DFT results

When unstrained AgSbS2 (C2/c) is measured, the volume is 23.17 Å³/atom (diffraction). Calculations on AgSbS2 in #47 (+0.8% equibiaxial strain in (001)) with PET-OMat-S (machine-learned potential) yield a volume of 25.5 Å³/atom.
In experiments on MgCl2 (P-3m1), the volume is 22.68 Å³/atom (diffraction). With PET-MAD-S 1.6+D3(BJ) (machine-learned potential), we obtain for MgCl2 in #63 a volume of 25.3 Å³/atom.